Calculated properties

CdZn3Se4 (space group Pm) | PBEsol | lowest optical phonon at the zone centre (negative if imaginary): 37.70 cm⁻¹
alpha-PbO2-type germanium(IV) oxide, +1.5% (001) biaxial strain | r²SCAN | lowest optical phonon at the zone centre (negative if imaginary): 191.2 cm⁻¹ | mean electronic relative permittivity: 4.178 | long-wavelength refractive index (mean over directions): 2.044 [measured: unstrained GeO2 (P42/mnm): electronic permittivity = 4.4 (along c); unstrained GeO2 (amorphous): refractive index = 1.607 (at 589 nm)]
Ti3N (space group R-3c, #167) | PET-MAD-S 1.6 (machine-learned potential) | lowest optical phonon at the zone centre (negative if imaginary): 145.7 cm⁻¹
hafnium triselenide (space group P2_1/m, #11), applied [100]–[010] shear of +0.75% | HSE06+D3(BJ) | lowest optical phonon at the zone centre (negative if imaginary): 51.62 cm⁻¹
Al3Ni5 (space group Cmmm, #65), -1% (100) biaxial strain | EAM (force field) | lowest optical phonon at the zone centre (negative if imaginary): 120.2 cm⁻¹
MgAl2O4 spinel (space group Fd-3m) | PBEsol | lowest optical phonon at the zone centre (negative if imaginary): 254.2 cm⁻¹ | mean lattice thermal conductivity at 300 K: 33.33 W/(m K) | mean lattice thermal conductivity at 300 K with a single isotope of each element: 33.73 W/(m K) [measured: thermal conductivity = 0.15 W/(cm K) (spinel, single crystal, 298 K)]
ordered Sn0.4Ge0.6Se0.2Te0.8 (space group R3m, #160), -1.6% (11-20) biaxial strain | r²SCAN+rVV10 | lowest optical phonon at the zone centre (negative if imaginary): 33.64 cm⁻¹
C2H6Zn (space group P21/c), at 2 GPa | PET-OMat-S+D3(BJ) (machine-learned potential) | lowest optical phonon at the zone centre (negative if imaginary): 71.07 cm⁻¹
tricopper silicide (space group Pm-3m, #221) | HSE06 | lowest optical phonon at the zone centre (negative if imaginary): 137.9 cm⁻¹
AlGa2Te3 (space group C2/m, #12), +2.4% axial strain along [010] at fixed cross-section | PET-OMat-S+D3(BJ) (machine-learned potential) | lowest optical phonon at the zone centre (negative if imaginary): 37.93 cm⁻¹
ordered NaBa0.5Sr0.5Sb (space group P-4m2, #115), with the lattice vectors of Na2BaSrAs2 | PET-OMAD-S (machine-learned potential) | lowest optical phonon at the zone centre (negative if imaginary): 48.70 cm⁻¹
PbSrSO6 (space group P312, #149) | vdW-DF2 | lowest optical phonon at the zone centre (negative if imaginary): 52.95 cm⁻¹
Al2PtNb (space group P4/mmm, #123), -1.5% [001] uniaxial strain | PBEsol | lowest optical phonon at the zone centre (negative if imaginary): 92.07 cm⁻¹
SnNi4Zr (space group F-43m, #216) | r²SCAN | lowest optical phonon at the zone centre (negative if imaginary): 58.46 cm⁻¹
Sn4Co2Pd (space group R-3m, #166) | r²SCAN | lowest optical phonon at the zone centre (negative if imaginary): 91.38 cm⁻¹
Ge7C (space group Amm2, #38) | GFN1-xTB (tight binding) | lowest optical phonon at the zone centre (negative if imaginary): -95.96 cm⁻¹